formula  space group  system  functional  remark  theoretical smallest valence-to-conduction band gap at the same k-point [eV]  experiment
AgZn2InO4  I-42m  -  r2SCANh  -  0.902  -
Pb2Zn3Se4Te  R3m, No. 160  -  HSE  -  1.247  -
Cs2SrF4  I4/mmm, No. 139  biaxially strained by +1% in the (001) plane, cell otherwise fixed  r²SCAN  -  6.433  -
MgAg2GeSSe3  Cm, No. 8  constrained to the MgAg2SiSSe3 lattice  M06-2X  -  4.002  -
LiH  R3m, No. 160  ε_biax = -1.5% in the (0001) plane  DFT-LDA  -  2.905  -
orthorhombic SiS2  -  uniaxial strain ∥ [100]: -1.5%  DD-RSH-CAM  -  5.672  -
MgYScHfO6  R3, No. 146  ε_biax = -1.2% in the (0001) plane  DD-r2SCANH  -  7.650  -
beta-SrCN2  R-3m, No. 166  under 4 GPa  GGA-PBEsol  -  4.175  -
Mg3Ta2O8  R-3m, No. 166  -  revM11  -  11.92  -
Sr3OSe2  P-3m1, No. 164  -  WC  -  2.275  -
Sn2As2STe4  P-3m1, No. 164  constrained to the Sn2Sb2STe4 lattice  HSE  -  0.671  -
K4CdAs2  R-3m, No. 166  under 6 GPa  GGA-PBEsol  -  1.258  -
Ra2AuInO4  P4/mmm  -0.75% biaxial strain in the (110) plane  B3PW91  -  3.312  -
KNa2LaI6  R3, No. 146  -  PBE0  -  5.340  -
NaInSnF6  P312, No. 149  ε_biax = -0.5% in the (0001) plane  GGA-PBEsol  -  2.995  -
ZnCd3S3Se  P3m1  at 1 GPa  DSH  -  2.270  -
RbAlTe2  I4/mcm  -  GW (G₀W₀@r2SCAN)  -  3.342  -
SnGeSTe  R3m  +1.6% biaxial strain in the (0001) plane  evGW0@r2SCAN  doubtful: the gap is so narrow that the bands may be crossed or inverted  0.065  -
β-BeO  -  ε_biax = +1% in the (110) plane  GW (G₀W₀@r2SCAN)  -  10.20  unstrained BeO (wurtzite, P63mc): band gap = 10.6 eV
cubic Na3Sb  Fm-3m, No. 225  uniaxial strain ∥ [001]: +1%  vdW-DF3-opt1  -  0.520  Na3Sb (hexagonal, Na3As type, P63/mmc): band gap = 1.1 eV (n-type)
ZnY2O4  Cmcm  -  vdW-DF-cx  -  2.965  -
B2NP  Pmn21  -2.25% uniaxial strain along [010], other dimensions held  GGA-PBEsol  -  0.610  -
Sc2GaN3  I4/mmm, No. 139  -  M11  -  7.005  -
RbNa2CuO2  I4/mmm, No. 139  constrained to the CsNa2CuO2 lattice  DSH  -  5.826  -